DFT results

Ti2CN [P-6m2] by vdW-DF2 -> volume 12.4 Å³ per atom
tetragonal TiMoC [I4_1md, tetragonal] by DFT (PBEsol) -> elastic constant C33 290.4 GPa, elastic constant C44 98.78 GPa, Drude plasma energy (mean over directions) 3.011 eV, Drude plasma energy (in the basal plane) 3.274 eV, Drude plasma energy (along c) 2.400 eV, resistivity times mean free path, ρλ (mean over directions) 13.75 10⁻¹⁶ Ω m²
Pd [Fm-3m], +0.75% biaxial strain in the (001) plane by DFT (PBEsol) -> density 12.11 g/cm³, mean distance to the nearest neighbour 2.735 Å, shortest distance from Pd to its first shell of neighbours 2.735 Å, longest distance from Pd to its first shell of neighbours 2.761 Å, strain normal to the (001) plane -1.165 % [observed: unstrained Pd (fcc (A1), Fm-3m): density = 12.1 g/cm³]
LiPtAl2 [Fm-3m] by PET-OMAD-S (machine-learned potential) -> bulk modulus 121 GPa
cubic Ru4Ti3Al [Im-3m, cubic] by DFT (PBEsol) -> energy of formation -0.77 eV per atom
tetragonal Ti2RhCu [P4mm, tetragonal] by DFT (PBEsol) -> lowest optical phonon at the zone centre (negative if imaginary) 155.2 cm⁻¹
LuPdGe [P63mc] by MACE-MPA-0 (machine-learned potential) -> volume 19.2 Å³ per atom
delafossite copper gallium oxide [R-3m, rhombohedral], at 2.5 GPa by DFT (PBEsol) -> calculated smallest direct gap 1.728 eV [observed: CuGaO2 (Pna21) at ambient pressure: band gap = 1.47 eV (powder, diffuse reflectance absorption edge)]